DFT results

[PET-OMat-S (machine-learned potential)] LaBC (space group I4mm) (remark: without LO-TO splitting): maximum zone-center phonon frequency (no LO-TO splitting) = 1420 cm-1
[PBEsol+D3(BJ)] ordered Mg₀.₂₅Zn₀.₇₅O (space group Pc): theoretical bandgap energy = 1.3 eV [observed: Mg0.25Zn0.75O (alloy, wurtzite, P63mc): band gap = 3.8 eV (film, 300 K, optical absorption)]
[GGA-PBEsol] ordered Ga₀.₅Al₀.₅Sb (space group P3m1): lowest zone-centre optic mode frequency (negative when imaginary) = 37.58 cm-1
[MS2] CuAlNF (space group P3m1): volume per atom = 12 Å^3/atom
[GGA-PBE] Cu3Au-type MnZn₃, alternating spin-up and spin-down (110) planes: N(E) within ~0.4 eV of E_F = 0.447 states/eV per atom, largest single-site spin moment (m_max) = 3.061 Bohr magnetons, energy relative to the FM-initialized state = -31.20 meV per Mn atom [observed: MnZn3 (α): ordered moment = 2.5 μB (for Mn, neutron diffraction)]
[GGA-PBEsol] CsPbBr₂Cl (space group P4/mmm), ε_biax = -1.6% in the (100) plane: theoretical bandgap energy = 1.3 eV [observed: unstrained CsPbBr2Cl (alloy, Pnma): band gap = 2.59 eV]
[GGA-PBEsol] gallium aluminum nitride (GaAl₂N₃) (space group P3m1), under +3% shear between [112̄0] and [11̄00]: ε_s = 9
[GGA-PBEsol] SnSi3Ge4 (space group Amm2), +1.2% biaxial strain in the (001) plane (remark: doubtful: the gap is so narrow that the bands may be crossed or inverted): theoretical direct band gap = 0.068 eV
[GGA-PBEsol] BiSbS3, sheet: theoretical bandgap energy = 0.7 eV
[PBE+D3(BJ)] Ti2Sn2S7Se (space group P3m1), +1.2% uniaxial strain along [1-100]: a = 3.571 angstrom, c-axis lattice parameter = 23.09 angstrom, crystallographic density D_x = 4.174 g/cm3, average nearest-neighbor distance = 2.506 angstrom, minimum first-shell distance around Ti = 2.420 angstrom, largest Ti–ligand distance in the first coordination shell = 2.610 angstrom
[r²SCAN] Bi2Se (space group P-3m1): volume per atom = 32 Å^3/atom
[r²SCAN] beta′-AgZn, under +0.75% shear between [001] and [110]: average nearest-neighbor distance = 2.711 angstrom, minimum first-shell distance around Zn = 2.711 angstrom, largest Zn–ligand distance in the first coordination shell = 2.731 angstrom
[PBE+D3(BJ)] SnVS₂Te₂ (space group P6̄m2): crystallographic density D_x = 6.005 g/cm3, average nearest-neighbor distance = 2.659 angstrom, a = 3.576 angstrom, c-axis lattice parameter = 12.21 angstrom, avg. NN distance at the Sn site (6 neighbors) = 2.630 angstrom
[DFT-LDA] barium zirconium titanium oxide (Ba₂ZrTiO₆) (space group P4/mmm), at 4 GPa: theoretical bandgap energy = 1.9 eV [observed: Ba2ZrTiO6 (alloy, Pm-3m) at ambient pressure: band gap = 3.3 eV (diffuse reflectance)]
[SevenNet-l3i5+D3(BJ) (machine-learned potential)] In4TeSe2S (space group P3m1): volume per atom = 30 Å^3/atom
[r²SCAN] TiPt₂S₂Se₄, 2D sheet, uniaxial strain ε_xx = +1%, x ∥ shortest lattice vector (remark: doubtful): ionisation energy = 5.9 eV
[GGA-PBE] Cu₃CTe (space group Pmmm): a = 3.103 angstrom, cell length b = 3.852 angstrom, c-axis lattice parameter = 6.560 angstrom, crystallographic density D_x = 6.995 g/cm3, average nearest-neighbor distance = 2.131 angstrom
[GGA-PBEsol] Sc2InGaO6 (space group R3), +1.5% biaxial strain in the (0001) plane: volume per atom = 12 Å^3/atom
[HSE06@PBE] Li2TaNbO6 (space group R3), +1.5% biaxial strain in the (10-10) plane: theoretical direct band gap = 6.049 eV
[HSE06@PBE] ordered Mg₃Sb₁.₅As₀.₅ (space group R3̄m): theoretical direct band gap = 0.814 eV
[DFT-LDA] InB₇N₈ (space group Cmm2): theoretical direct band gap = 2.575 eV
[DFT-LDA] yttrium indium gallium oxide (YInGa₂O₆) (space group P3̄m1), (0001) biaxial strain, ε_∥ = +3%, ε_⊥ = 0: harmonic mean of the directional hole effective masses = 1.885 mₑ
[GFN1-xTB (tight binding)] NbMo₂S₃Se₃, 2D sheet, +0.5% in-plane biaxial strain: N(E) within ~0.2 eV of E_F = 0.728 states/eV per atom, energy relative to the unstrained structure = 0.382 meV atom⁻¹, average in-plane stress σ_2D (+ tensile, − compressive) = 0.428 N/m
[GGA-PBE] calcium gallium aluminum arsenide (CaGaAl₂As) (space group P3m1): lowest zone-centre optic mode frequency (negative when imaginary) = 73.09 cm-1